Simulation summary

We ran PBEsol on the (110) surface of AgSnCrSe3 (space group Cmcm) (10.8 Å film) and found that its surface formation energy is 0.48 J/m².
When Co5PdHfGe4 (space group Amm2, no. 38) is calculated with PET-OMat-S (machine-learned potential), the speed of sound (shear waves, polycrystal) is 2.635 km/s and the θ_D from elastic constants is 368.6 K.
When neutral V_Pt (site 5 of 5) in Y2Pt8P (space group Cm, no. 8) (33-atom cell, from the pure elements) is calculated with PBEsol, the ΔE_f is 1.88 eV.
We ran PBEsol on Co_Pt (site 4 of 4) in Ti2Pt9Zn (space group P4/mmm, no. 123) (1 in 18) and found that its length of lattice vector a is 3.879 angstrom, its unit-cell edge length c is 11.59 angstrom, its average of the 12 shortest interatomic distances from the doping site is 2.697 angstrom and its atomic volume change ΔΩ/Ω_0 is -1.150 %.
Experiment gives Ag (Fm-3m) a volume of 17.06 Å³/atom (diffraction). We ran r²SCAN on Ag (space group Im-3m, no. 229) and found that its mean atomic volume is 17.5 Å³/atom.
When Au_Zn (site 1 of 2) in SrAg6Zn6 (space group C2/m, no. 12) (1 in 12) is calculated with r2SCAN+SOC (remark: doubtful: it includes the strain energy of another functional's geometry), the substitution energy is -0.54 eV.
When the (10-10) surface of FrKI2 (space group R-3m) (9.0 Å film) is calculated with PET-MAD-S 1.6 (machine-learned potential), the surface formation energy is 0.19 J/m².
We ran HSE06 on CaCuTeF (space group P4/nmm, no. 129) and found that its calculated band-gap energy is 2.75 eV.